First-principles data

Within r²SCAN+rVV10, the (011) facet of Rb₂ZnI₄ (rubidium tetraiodozincate) (P2₁/m, no. 11) (terminated by Rb over I, from the bulk band edges) is found to have an ionization energy of 5.66 eV.
The (010) surface of GeB3 (Imma) (ending in half a plane of Ge over Ge, from the bulk band edges) was studied in r2SCAN, where its ionization energy equals 5.48 eV.
Within HSE06, the (010) facet of La₄O₄Se₃ (Amm2, no. 38) (terminated by 2 Se (out of La₄O₄Se₃) over La₄O₄Se₂ (out of La₄O₄Se₃) and La₄O₄Se₃, from the bulk band edges) is found to have an ionization energy of 5.76 eV.
The (01-12) surface of Li3AlH6 (R-3) (ending in LiH2 over Li, from the bulk band edges) was studied in HSE06, where its ionization energy equals 5.48 eV.
Within HSE06, the (010) facet of ZnB₃O₄(OH)₃ (P2₁/c, no. 14) (terminated by B over OH, from the bulk band edges) is found to have an ionization energy of 8.18 eV.
The (10-1) surface of Ca2Sb2S5 (P21/c) (ending in Ca over S, from the bulk band edges) was studied in r²SCAN+rVV10, where its ionization energy equals 4.45 eV.
Within r²SCAN+rVV10, the (101̄) facet of Sb₃AsSe₆ (P2₁/m, no. 11) (terminated by Se over Sb, from the bulk band edges) is found to have an ionization energy of 5.02 eV.
Within HSE06, the (001) facet of K₃NbS₄ (Pnma, no. 62) (terminated by S over 2 K, from the bulk band edges) is found to have an ionization energy of 4.53 eV.
The (100) facet of KAu(IO₃)₄ (C2, no. 5) (terminated by a half-occupied layer of O over a half-occupied layer of O and I, from the bulk band edges) was studied in HSE06, where its ionization energy equals 8.90 eV.
Within HSE06, the (001) surface of CsAuCl4 (C2/c) (ending in half a plane of Cs over Cl, from the bulk band edges) is found to have an ionization energy of 7.13 eV.
The (100) surface of AgTa2F12 (P-1) (ending in F over 2 F, from the bulk band edges) was studied in r²SCAN+rVV10, where its ionization energy equals 9.60 eV.
Within HSE06, the (100) facet of Ag₂GeTe₂Se (Cmc2₁, no. 36) (terminated by Te over Ag, from the bulk band edges) is found to have an ionization energy of 5.26 eV.
The (111̄) facet of SrMoSiO₅ (C2/c, no. 15) (terminated by Sr over O, from the bulk band edges) was studied in r²SCAN+U, where its ionization energy equals 3.75 eV.
Within HSE06, the (110) facet of Sr₂SiO₃Cl₂ (I4/m, no. 87) (terminated by a half-occupied layer of Cl over 2 O, from the bulk band edges) is found to have an ionization energy of 8.28 eV.
The (101) surface of La2PtO2 (I4/mmm) (ending in La over O, from the bulk band edges) was studied in r2SCAN, where its ionization energy equals 2.73 eV.
The (100) facet of ordered GaAs₀.₂₅P₀.₇₅ (P4̄3m, no. 215) (terminated by a half-occupied layer of Ga over AsP, from the bulk band edges) was studied in r2SCAN, where its ionization energy equals 4.93 eV.
Within HSE06, the (011) facet of CaCTeO₅ (Pbca, no. 61) (terminated by Ca over CaTeO, from the bulk band edges) is found to have an ionization energy of 6.40 eV.
The (110) surface of AlF3 (Cmcm) (ending in half a plane of Al2F2 over 4 F, from the bulk band edges) was studied in r2SCAN, where its ionization energy equals 11.73 eV.
The (001) facet of YAgSn₂Se₄ (P2/m, no. 10) (terminated by a half-occupied layer of Sn over 2 Se, from the bulk band edges) was studied in HSE06, where its ionization energy equals 3.99 eV.
Within r2SCAN, the (01-12) surface of K2SrCr2O8 (R-3m) (ending in O over K, from the bulk band edges) is found to have an ionization energy of 7.08 eV.
The (101̄2) facet of SrRu₂O₆ (P6₃/mcm, no. 193) (terminated by 2 O over Ru, from the bulk band edges) was studied in r2SCAN, where its ionization energy equals 6.06 eV.
Within r²SCAN+rVV10, the (001) facet of orthorhombic cesium lead bromide (terminated by a half-occupied layer of Br over Pb, from the bulk band edges) is found to have an ionization energy of 6.59 eV. Experiment gives CsPbBr3 (orthorhombic perovskite, Pnma) an ionisation energy of 6.53 eV (film, UPS with fitted band onset).
Within r²SCAN+U, the (101̄2) facet of 6H-Ba₃Cr₂MoO₉ (terminated by Ba (out of BaO₂) over a half-occupied layer of Ba, 2 O (out of BaO₂) and Cr, from the bulk band edges) is found to have an ionization energy of 3.54 eV.
Within r²SCAN+rVV10, the (110) facet of Cs₂GeCl₆ (cesium hexachlorogermanate) (Fm3̄m, no. 225) (terminated by 2 Cl over Cs₂GeCl₂, from the bulk band edges) is found to have an ionization energy of 7.38 eV.